Pd3 V2 in I4/mmm, no. 139; MACE-MPA-0 (machine-learned potential); bulk elastic modulus 158 GPa
Mo1 Ta1 V8 in C2/m, no. 12; MACE-MPA-0 (machine-learned potential); bulk elastic modulus 186 GPa
S2 Sb1 Sn1 Y4 in P2/m, no. 10; HSE06; bulk elastic modulus 71 GPa
P1 Se3 Sn4 in I4/mmm, no. 139; PET-MAD-S 1.6 (machine-learned potential); bulk elastic modulus 57 GPa
zirconium disulfide in Fd-3m, no. 227; GFN1-xTB (tight binding); bulk elastic modulus 26 GPa [experimental value: ZrS2 (P-3m1): bulk modulus = 32.7 GPa (powder, synchrotron XRD without pressure medium)]
Ca2Au3InGa4 in P-4m2; PBEsol; bulk elastic modulus 78 GPa
As1 Cu1 Ga2 Se2 in Cmc2₁, no. 36; PBEsol; bulk elastic modulus 63 GPa
C3 Ca3 Se1 in P-6m2, no. 187; MACE-MPA-0 (machine-learned potential); bulk elastic modulus 62 GPa
Pb3 Sn1 Ti12 in Imm2, no. 44; PBEsol; bulk elastic modulus 120 GPa
ordered Mg₂Si₀.₂₅Ge₀.₇₅ in Pm-3m, no. 221; PET-OMat-S (machine-learned potential); bulk elastic modulus 56 GPa
CaAsP2 in P-1; PET-OMAD-S (machine-learned potential); bulk elastic modulus 51 GPa
V5Cr4 in I4/mmm; PBEsol; bulk elastic modulus 232 GPa
V3Mn2ReCo3Pt3 in P-1; PBEsol (remark: doubtful); bulk elastic modulus 249 GPa
Fe3 Mn1 Ni3 Pt1 in P4mm, no. 99; SevenNet-0 (machine-learned potential); bulk elastic modulus 164 GPa
Ni4 Rh5 in I4/mmm, no. 139; PET-OMat-S (machine-learned potential); bulk elastic modulus 210 GPa
Bi1 O8 V2 Y1 in I-4m2, no. 119; PBEsol; bulk elastic modulus 129 GPa